DFT results

compound & space group & case & theory & result & expt. \\
\hline
ordered BaAu$_2$Sn$_{0.5}$Ge$_{1.5}$ & P-4m2 & - & r2SCAN & volume per atom 23.6 Å³/atom & - \\
holmium cobalt boride (HoCo4B4) & P4_2/nmc & - & r2SCAN & average QTAIM charge of Ho 1.70 e; average QTAIM charge of Co 0.00 e; average QTAIM charge of B -0.42 e & - \\
BaMg2Ag4Al & R-3m & - & r2SCAN & E$_f$ -0.14 eV atom⁻¹ & - \\
LaNiPdAl & P6$_3$mc & - & r2SCAN & lanthanum 5d density of states at the Fermi energy per eV per lanthanum atom 0.69; lanthanum 4f density of states at the Fermi energy per eV per lanthanum atom 0.096; nickel 3d density of states at the Fermi energy per eV per nickel atom 0.42; palladium 4d density of states at the Fermi energy per eV per palladium atom 0.16; aluminum 3p density of states at the Fermi energy per eV per aluminum atom 0.62 & - \\
Ca2NiPt2 & Immm & - & r2SCAN & shear modulus 40.7 GPa; Young's modulus E 107 GPa; Poisson's ratio 0.32; crystallographic density D$_x$ 8.82 g/cc; B 95.0 GPa; A^U 1.2 & - \\
RbTl(BH$_4$)$_2$ & R-3m & - & HSE06 & theoretical minimum direct band gap 5.63 eV; theoretical band gap with SOC 5.20 eV; theoretical SOC-corrected minimum direct gap 5.20 eV & - \\
SnF$_2$ & C2/m & - & r2SCAN+rVV10 & effective mass of electrons in the layer plane 0.71 m0; electron DOS effective mass 1.5 m0; effective DOS N$_c$ (T = 300 K) 4.7e+19 per cm³; gap to the next-higher conduction band 0.35 eV; hole effective mass 1.5 m0; m$_h$* (∥ layers) 1.3 m0 & - \\
CaBeOsO5 & C2/c & - & r2SCAN & average QTAIM charge of Ca 1.63 e; average QTAIM charge of Be 1.76 e; average QTAIM charge of Os 2.61 e; average QTAIM charge of O -1.20 e & - \\
MgSbO$_2$Cl & P2$_1$/m & - & r2SCAN+rVV10 shifted to the HSE06 gap & refractive index n (λ → ∞) 2.02; ε$_∞$ 4.08; optical constant n at 589 nm 2.07; optical anisotropy Δn in the long-wavelength limit 0.113; birefringence (λ = 589 nm) 0.127; Abbe number 26 & - \\
Ra$_3$PbS$_4$ & Pmmm & - & r2SCAN+rVV10 shifted to the HSE06 gap & refractive index n$_a$ at 589 nm 2.55; index of refraction for b-polarized light (589 nm) 2.73; refractive index n$_c$ at 589 nm 2.50 & - \\
TbCuB$_5$O$_{10}$ & Ibam & - & r2SCAN+U & volume per atom 9.9 Å³/atom & TbCuB5O10 (Iba2): volume 9.91 Å³/atom (diffraction) \\
Gd$_5$Co$_2$O$_{12}$ & P1 & - & r2SCAN+U & average QTAIM charge of Gd 2.16 e; average QTAIM charge of Co 1.72 e; average QTAIM charge of O -1.19 e & - \\
CuAuO2 & I4122 & - & r2SCAN & copper 3d density of states at the Fermi energy per eV per copper atom 0.33; gold 5d density of states at the Fermi energy per eV per gold atom 0.43; oxygen 2p density of states at the Fermi energy per eV per oxygen atom 0.29 & - \\
BiNi$_2$O$_4$ & Fd-3m & - & r2SCAN+U & shear modulus 30.6 GPa; Young's modulus E 86.4 GPa; Poisson's ratio 0.41; crystallographic density D$_x$ 7.67 g/cc; B 158 GPa; A^U 0.31 & - \\
hexagonal WC & P-6m2 & - & r2SCAN & worst-axis resistivity scaling figure of merit ρ$_0$ × λ 31.2 ×10⁻¹⁶ Ω m² & - \\
C$_{12}$H$_{12}$CdN$_{12}$ & P-1 & - & r2SCAN+rVV10 & electron occupation of the 4d subshell per cadmium atom 10; cadmium 4d band centre (filled states only, valence band top at zero) -6.26 eV; electron occupation of the 2p subshell per carbon atom 2.6; carbon 2p band centre (filled states only, valence band top at zero) -4.87 eV; electron occupation of the 2p subshell per nitrogen atom 3.6; nitrogen 2p band centre (filled states only, valence band top at zero) -3.82 eV & - \\
ScNbNi$_2$Sn$_2$ & Pmn2$_1$ & 119Sn Mössbauer parameters & r2SCAN & ⟨δ⟩ relative to CaSnO$_3$ or SnO$_2$ 1.53 mm/s & - \\
FePdGa$_2$ & P4/mmm & - & r2SCAN & spectral reflectance R(λ) at 450 nm 47 %; spectral reflectance R(λ) at 550 nm 55 %; spectral reflectance R(λ) at 633 nm 57 %; spectral reflectance R(λ) at 650 nm 56 % & - \\
InSnSb & R3m & - & r2SCAN+rVV10 & unscreened intraband plasma energy 5.17 eV; lowest bare plasma energy over all polarisations 5.02 eV; first (lowest) plasmon energy 13.35 eV; plasmonic figure of merit −ε′/ε″ at 633 nm 0.67; α$_s$ (opaque sample) 26 %; VLT (10 nm film) 13 % & - \\
AgMn$_2$Se$_4$ & P2/m & - & r2SCAN & volume per atom 21.8 Å³/atom & - \\
Hf$_3$Pd & P4/mmm & - & r2SCAN & ω$_p$ 3.89 eV; RMS Fermi velocity 3.69 ×10⁵ m/s; bulk resistivity × electron mean free path 12.7 ×10⁻¹⁶ Ω m²; lowest plasma frequency ω$_p$ 3.78 eV; max. plasma freq. 3.95 eV; resistivity scaling figure of merit ρλ for the best axis 12.4 ×10⁻¹⁶ Ω m² & - \\
Sb$_4$Te$_3$ & R-3m & - & r2SCAN+rVV10 & average QTAIM charge of Sb 0.30 e; average QTAIM charge of Te -0.40 e & - \\
Zr$_6$MnAu$_2$ & P-62m & - & r2SCAN & volume per atom 20.5 Å³/atom & - \\
Ca$_2$Pt$_4$P$_3$ & I-4m2 & - & r2SCAN & E$_f$ -1.07 eV atom⁻¹ & - \\
LiCoP$_3$O$_9$ & P2$_1$2$_1$2$_1$ & - & HSE06 & theoretical E$_{gap}$ 4.90 eV & - \\
GdSiBO$_5$ & P3$_1$ & - & r2SCAN & magnetic polarization J 0.95 T & - \\
PdGeTeS$_2$ & C2/m & - & r2SCAN+rVV10 & C$_{44}$ 21.2 GPa; C$_{55}$ 2.5 GPa; C$_{66}$ 8.4 GPa; C$_{15}$ 1.6 GPa; C$_{25}$ 0.4 GPa; C$_{35}$ -2.3 GPa & - \\
SrCu(HF$_2$)F$_4$ & P-1 & - & r2SCAN & modulus of the copper nuclear quadrupole coupling e²Qq/h 129 MHz; highest nuclear quadrupole resonance frequency of copper 64.6 MHz; EFG V$_{zz}$ (H) 0.74 ×10²¹ V/m²; electric field gradient asymmetry η at the hydrogen nucleus 0.10; modulus of the hydrogen nuclear quadrupole coupling e²Qq/h 0.051 MHz; highest nuclear quadrupole resonance frequency of hydrogen 0.040 MHz & - \\
SrMnAl$_9$ & P6$_3$/mmc & - & r2SCAN & mean Bader atomic volume of strontium 19.3 Å³; mean Bader atomic volume of manganese 30.6 Å³; mean Bader atomic volume of aluminum 16.7 Å³ & - \\
K$_2$FeMo$_2$O$_8$·2H$_2$O & P-1 & - & r2SCAN+U & volume per atom 13.4 Å³/atom & - \\
ScTi2B6 & P6/mmm & - & r2SCAN & E$_f$ -1.03 eV atom⁻¹ & - \\
Ca$_2$Rh$_3$ & Cmce & - & r2SCAN & magnetic moment 0.05 μB per atom & - \\